tetrataenite (NiFe), +1.5% axial strain in the [001] direction by LDA → density of states within about 0.2 eV of the Fermi energy 0.703 states/eV per atom, mean magnitude of the group velocity on the Fermi surface 4.117 10⁵ m/s, near-E<sub>F</sub> spin polarization -31.54 %, max. atomic spin moment m<sub>s</sub> 2.545 Bohr magnetons; vs expt.: unstrained Fe0.5Ni0.5 (alloy, Fm-3m): ordered moment = 2.6 μB (for Fe, neutron diffraction and magnetometry)
half-Heusler ScPdSb, ε<sub>biax</sub> = +0.75% in the (110) plane by PBEsol → computed lowest direct bandgap 1.181 eV
ilmenite TiFeO<sub>3</sub> (space group R-3), uniaxial ε_[0001] = +2%, ε<sub>⊥</sub> = 0 by SevenNet-0 (machine-learned potential) → energy difference ΔE with respect to the unstrained lattice 2.231 meV per atom, applied uniaxial stress (σ > 0 for tension) 3.271 GPa
LaB<sub>6</sub> (space group Pm-3m) by PW91 → density of states within about 0.2 eV of the Fermi energy 0.130 states/eV per atom
In2GaAlO6 (space group P-6m2), +1.6% uniaxial strain along [0001] by HSE06@PBE → computed VBM–CBM gap 3.39 eV
WTaCAl (space group R3m) by PBE → atomic volume 14.2 Å^3/atom
ilmenite CdTiO<sub>3</sub>, ε<sub>biax</sub> = +1% in the (0001) plane by PBEsol → atomic volume 11.9 Å^3/atom; vs expt.: unstrained CdTiO3 (R-3): volume = 11.85 Å³/atom (diffraction)
VN (space group P63/mmc), +1.5% biaxial strain in the (0001) plane by GFN1-xTB (tight binding) → energy difference ΔE with respect to the unstrained lattice 3.335 meV per atom, half-trace of the in-plane stress tensor (compression negative) 3.438 GPa
ZnSnS<sub>2</sub> (space group P4mm) by rev-vdW-DF2 → mean magnitude of the group velocity on the Fermi surface 4.355 10⁵ m/s
CdZnTe<sub>2</sub> (space group R3m), +1% axial strain in the [11-20] direction by GLLB-SC → hole effective mass (harmonic mean over directions) 0.193 m_e
ilmenite MgSnO<sub>3</sub>, ε<sub>biax</sub> = -1.5% in the (0001) plane by PBEsol → CBM effective mass 0.30 m_e
AsSb<sub>3</sub>Se<sub>3</sub>Te<sub>3</sub> (space group Cm) by LDA (remark: doubtful: it includes the strain energy of another functional's geometry) → E<sub>f</sub> -0.08 eV per atom
SnGe<sub>3</sub>Te<sub>4</sub> (space group Cm), ε<sub>biax</sub> = -1.5% in the (001) plane by AM05 (remark: doubtful: this method may have relaxed the cell to another structure than the given one) → atomic volume 27.5 Å^3/atom
BaCdPb<sub>2</sub> (space group Amm2) by PBE → computed VBM–CBM gap 0.00 eV
Au<sub>2</sub>Ga<sub>2</sub>SeTe<sub>3</sub> (space group Fmm2), fixed In<sub>2</sub>Ga<sub>2</sub>SeTe<sub>3</sub> cell by PBE → average nearest-neighbor distance ⟨d<sub>NN</sub>⟩ 2.603 Å, ⟨d<sub>NN</sub>⟩ (Au site, 10-fold coordination) 3.458 Å
SnO, atomically thin sheet by PBE → E<sub>vac</sub> − E<sub>VBM</sub> 5.06 eV